Simulation summary

Calculations on Mn3BiN (manganese bismuth nitride) (P-4m2) with DFT-r2SCAN yield a volume of 15.7 Å³/atom. Calculations on Na2FeIO6 (P-31c) with DFT-r2SCAN yield a volume of 12.3 Å³/atom. Calculations on Ca4UO5 (calcium uranium oxide) (I4/m) with r2SCAN+U yield a volume of 14.3 Å³/atom. With DFT-r2SCAN, we obtain for the Sc-Co compound ScCo5 (P6/mmm) a volume of 12.9 Å³/atom. With DFT-PBE, we obtain for TiOsGa (P63/mmc) a volume of 15.0 Å³/atom. With DFT-r2SCAN, we obtain for Ca3Al6(BO3)8 (R3) a volume of 13.6 Å³/atom. Calculations on LuPd2Si2 (lutetium palladium silicide) (I4/mmm) with DFT-r2SCAN yield a volume of 16.5 Å³/atom. Calculations on TlSmS2 (thallium samarium sulfide) (R-3m) with vdW-DF-cx yield a volume of 26.4 Å³/atom. With r2SCAN+U, we obtain for NiMn2F6 (nickel manganese fluoride) (C2/c) a volume of 12.2 Å³/atom. With r2SCAN+rVV10, we obtain for Cs3Rb2Br2Cl3 (P4/mmm) a volume of 34.0 Å³/atom. With DFT-r2SCAN, we obtain for Cu2MgAl2Te5 (C2) a volume of 28.6 Å³/atom. Calculations on KGaSiO4 (P6_3) with DFT-PBE yield a volume of 15.4 Å³/atom. Calculations on silver bismuth sulfide (Fd-3m) with DFT-HSE06 yield a volume of 22.4 Å³/atom. Measurements on AgBiS2 (P-3m1) find a volume of 22.79 Å³/atom (diffraction). With r2SCAN+U, we obtain for VWCl6 (vanadium tungsten chloride) (R-3) a volume of 22.6 Å³/atom. Calculations on LiBiS2 (lithium bismuth sulfide) (R-3m) with r2SCAN+rVV10 yield a volume of 21.2 Å³/atom. Calculations on KFeSi2O6 (Fdd2) with r2SCAN+U yield a volume of 15.9 Å³/atom.